formula & space group & system & functional & remark & result & experimental value \\
\hline
monoclinic benzene (C6H6) & P21/c & -3% biaxial strain in the (001) plane & HSE06+D3 & - & calculated E$_g$ 5.4 eV & - \\
In3BP2Sb2 & Pm & - & r2SCAN & - & ΔH$_f$ 0.1 eV per atom & - \\
Ga$_3$Co$_4$Nb & I4/mmm & - & mBEEF & - & magnetic moment per atom 0.3 μB per atom & - \\
normal spinel SnMg$_2$O$_4$ & Fd$\bar{3}$m & - & r2SCAN & - & length of lattice vector a 8.567 Å; crystallographic density D$_x$ 4.888 g/cc; avg. NN distance r$_{NN}$ 2.002 Å & a = 8.58 Å (spinel), density = 4.74 g/cm³ \\
Au$_2$Ba & P6/mmm & - & HSE06 & - & volume per atom 29 Å3/atom & volume = 27.44 Å³/atom (diffraction) \\
face-centered cubic W & - & - & HSE06 & - & calculated E$_g$ 0.0 eV & W (Im-3m): band gap = 0 eV (a metal, no gap) \\
C$_2$H$_6$Mg & P2$_1$/c & - & PET-OMAD-S+D3(BJ) (machine-learned potential) & - & volume per atom 8 Å3/atom & - \\
InRu$_4$Nb$_3$ & R$\bar{3}$m & +1.5% biaxial strain parallel to (0001), zero out-of-plane strain & HSE12s & - & DOS within ~0.2 eV of E$_F$ 0.695 states/eV per atom; strain energy per atom 12.25 meV atom⁻¹; average in-plane stress (tensile positive) 8.006 GPa & - \\
GaKBr$_6$ & P1 & uniaxial strain ε = -3% along [001] & r2SCANh & - & calculated smallest direct gap 3.224 eV & - \\
MgCo2BiO6 & R3 & -1% biaxial strain in the (0001) plane & PBEsol & - & DOS within ~0.2 eV of E$_F$ 0.399 states/eV per atom; strain energy per atom 2.252 meV atom⁻¹; average in-plane stress (tensile positive) -3.475 GPa & - \\
Zn$_6$NiMn & I4/mmm & at 3 gigapascals & PBEsol & - & DOS within ~0.4 eV of E$_F$ 0.387 states/eV per atom; maximum spin magnetic moment on a single atom 2.434 μB & - \\
Al$_2$Ba$_3$Se$_6$ & I4/mmm & - & BLYP & doubtful: it includes the strain energy of another functional's geometry & ΔH$_f$ -1.5 eV per atom & - \\
AlTi$_2$ScO$_6$ & R3 & - & r2SCAN & - & crystallographic density D$_x$ 4.229 g/cc; avg. NN distance r$_{NN}$ 1.957 Å; length of lattice vector a 5.114 Å; c 13.71 Å; average Al-site bond length (6 nearest neighbors) 1.933 Å & - \\
Ga$_2$In$_4$Se$_5$S & P3m1 & - & HSE06+D3 & doubtful: the cell may not be fully relaxed & m$_e$* 0.15 m_0 & - \\
PbHg3S2Se2 & Fmm2 & - & PET-OMAD-S (machine-learned potential) & - & volume per atom 29 Å3/atom & - \\
Sn$_3$Mg$_4$S$_7$ & Imm2 & - & r2SCANh & - & calculated smallest direct gap 1.212 eV & - \\
FeHg & P4/mmm & - & GAM & not the ground state; doubtful & calculated E$_g$ 0.0 eV & - \\
MoSi2-type AlAu$_2$ & I4/mmm & - & PBEsol & doubtful & c 8.723 Å; average Au-site bond length (12 nearest neighbors) 2.893 Å & - \\
FeSc$_4$ & I4/m & - & r2SCAN & - & DOS within ~0.2 eV of E$_F$ 0.855 states/eV per atom & - \\
Ru$_3$WCu$_2$Ti$_2$ & P4mm & - & rev-vdW-DF2 & - & DOS within ~0.2 eV of E$_F$ 0.673 states/eV per atom & - \\
RuNbLiGe & F$\bar{4}$3m & in the LiNbRuSi lattice & PET-OMat-S+D3(BJ) (machine-learned potential) & - & bulk modulus B$_0$ 215 GPa & - \\
LaMg$_2$As$_2$ & P$\bar{3}$m1 & +4.5% biaxial strain parallel to (0001), zero out-of-plane strain & LDA (VWN) & - & DOS within ~0.2 eV of E$_F$ 0.495 states/eV per atom & - \\
CdPb$_3$SSe$_3$ & P4mm & +0.5% isotropic strain within the (001) plane & PET-OMat-S (machine-learned potential) & - & volume per atom 28 Å3/atom & - \\
AlZn$_3$ScO$_6$ & R3m & - & HSE06 & - & calculated smallest direct gap 3.876 eV & - \\
CTe$_2$ & Pbcn & at 0.5 gigapascals & rVV10 & - & m$_e$* 0.53 m_0 & - \\
Fe$_2$NiSe$_4$ & C2/m & -0.75% isotropic strain within the (001) plane & PBEsol & - & volume per atom 15 Å3/atom & - \\
Pb3O4 & Pbam & - & r2SCAN & - & m$_e$* 0.55 m_0 & - \\
matlockite-type BaFCl & - & - & PBEsol & - & low-frequency dielectric constant 9 & - \\
rhombohedral perovskite AlLaO$_3$ & - & [0001], [11$\bar{2}$0] shear strain component = +4.5% & TASK & - & m$_e$* 0.64 m_0 & - \\
Ru$_2$BaGeP & I4mm & - & r2SCAN & - & crystallographic density D$_x$ 7.157 g/cc; avg. NN distance r$_{NN}$ 2.562 Å; length of lattice vector a 4.176 Å; c 11.79 Å; average Ge-site bond length (4 nearest neighbors) 2.429 Å & - \\
Rh$_5$CrV$_2$ & Imm2 & - & r2SCAN+rVV10 & doubtful & ΔH$_f$ -0.3 eV per atom & - \\
AuEu & Cmcm & +1.6% biaxial strain parallel to (001), zero out-of-plane strain & PBEsol & - & DOS within ~0.2 eV of E$_F$ 2.328 states/eV per atom; Fermi velocity averaged over the Fermi surface 1.408 10⁵ m/s; spin polarization near E$_F$ 75.79 %; maximum spin magnetic moment on a single atom 6.583 μB; strain energy per atom 3.806 meV atom⁻¹; average in-plane stress (tensile positive) 1.773 GPa & - \\